First-principles data

PBE0 gives Na2MnGe2Se6 in I4/mcm (remark: in its own antiferromagnetic order) a net magnetization of 0.00 Bohr magnetons per atom.
DFT-r2SCAN gives PtSe2 in P-3m1 an a of 3.721 angstrom and a c lattice constant of 5.793 angstrom. In experiments on it, a = 3.72, c = 5.06 Å (CdI2 type (C6)).
revPBE+D3 gives Li3BO3 in P21/c a ΔHf of -2.30 eV/atom.
BLYP gives K2AgIn3Se6 in C2/c a V/N of 34.0 Å³ per atom. When it is measured, the volume is 29.69 Å³/atom (293 K, diffraction).
DFT-PBEsol gives calcite-type FeBO3 in R-3c (remark: the highest of several in any direction) a long-wavelength LO phonon frequency ωLO of 1258 cm-1.
LC-ωPBE predicts that zinc-blende BeSe in F-43m (on the r2SCAN structure) has a calculated electronic band gap of 8.06 eV. In the lab, it shows a band gap of 4.2 eV.
DFT-r2SCAN predicts that L21 Ni2HfGa has a net magnetization of 0.00 Bohr magnetons per atom.
vdW-DF-cx gives ZrAu2 in I4/mmm a ΔHf of -0.64 eV/atom.
DFT-PBE predicts that ceria (CeO2) in Fm-3m has a TO phonon frequency at Γ of 254 cm-1. As measured, CeO2 (Fm-3m) has a zone-centre TO phonon of 283 cm⁻¹ (fluorite, ceramic, F1u mode, IR reflectivity fit).
BEEF-vdW gives Sr3Cu2Sc2O5S2 in I4/mmm a V/N of 15.9 Å³ per atom. Measurements on Sr3Cu2Sc2O5S2 (I4/mmm) find a volume of 15.42 Å³/atom (diffraction).
DFT-HSE06 gives CdI2-type GeI2 a c lattice constant of 7.704 angstrom. As measured, it has a = 4.251, c = 6.828 Å (X-ray powder diffraction).
PET-OMat (a learned potential that was trained on PBE), at its own relaxed structure and not DFT's predicts that delta-YH2 in Fm-3m has a ΔHf of -0.71 eV/atom. As measured, it has a formation enthalpy of -221.8 kJ/mol (cubic, 298 K).
RPBE predicts that double perovskite Ba2CoWO6 has a site-resolved spin magnetic moment of Co of 2.54 μB. As measured, it has an ordered moment of 2 μB (cubic double perovskite, rock-salt ordered, powder, for Co, 2 K, neutron diffraction).
BLYP gives buetschliite (K2Ca(CO3)2) a calculated electronic band gap of 4.26 eV.
rVV10 predicts that Ba3Bi2TeO9 in P-3c1 has a ΔHf of -2.10 eV/atom.
HSE06+D3 predicts that akimotoite (MgSiO3) in R-3 has a ΔHf of -2.95 eV/atom. Measurements on MgSiO3 (R-3) find a formation enthalpy of -1486.6 kJ/mol (ilmenite, 298.15 K).
r²SCAN+D4 gives Li2Pt3B in P4332 a V/N of 12.9 Å³ per atom. In the lab, Li2Pt3B (P4332) shows a volume of 12.84 Å³/atom (diffraction).
r²SCAN0 predicts that CaMgSiO4 olivine has a V/N of 12.0 Å³ per atom. As measured, CaMgSiO4 (Pnma) has a volume of 12.20 Å³/atom (diffraction).
r²SCAN0 gives PrAlO3 in R-3c (remark: 4f levels left out) a calculated electronic band gap of 6.55 eV.
r²SCAN+U predicts that Ba2CuTeO6 in C2/m (remark: the highest polar mode's) has a TO phonon frequency at Γ of 711 cm-1.
PBE+U gives spinel HgCr2Se4 a longitudinal acoustic velocity (vL) of 3.76 km s⁻¹, a transverse sound velocity vt of 1.90 km s⁻¹ and a T_Debye of 219 K. Experiment gives it a Debye temperature of 540 K (spinel, high temperature range).
SCAN gives beta-NaBH4 in P42/nmc a V/N of 8.7 Å³ per atom.
BLYP gives spinel CdCr2O4 an electronic part of the relative permittivity (εel) of 6.06. In the lab, it shows an electronic permittivity of 4.6 (cubic spinel, single crystal, infrared reflectivity fit).
vdW-DF-cx gives alpha-GaAsO4 a c33 of 96.9 GPa, a c44 of 26.0 GPa and a c66 of 15.9 GPa. In the lab, it shows a C33 of 103.5 GPa (single crystal, Brillouin spectroscopy), a C44 of 30.7 GPa (single crystal, Brillouin spectroscopy) and a C66 of 19.2 GPa (experiment quoted from Cambon et al.).